Benchmark for NaBa4B10O18ClF2 (P21/c)

### Volume
| source | value | notes |
|---|---|---|
| r2SCAN | 12.3 Å³/atom | calculated |
| experiment | 12.23 Å³/atom | 296 K, diffraction |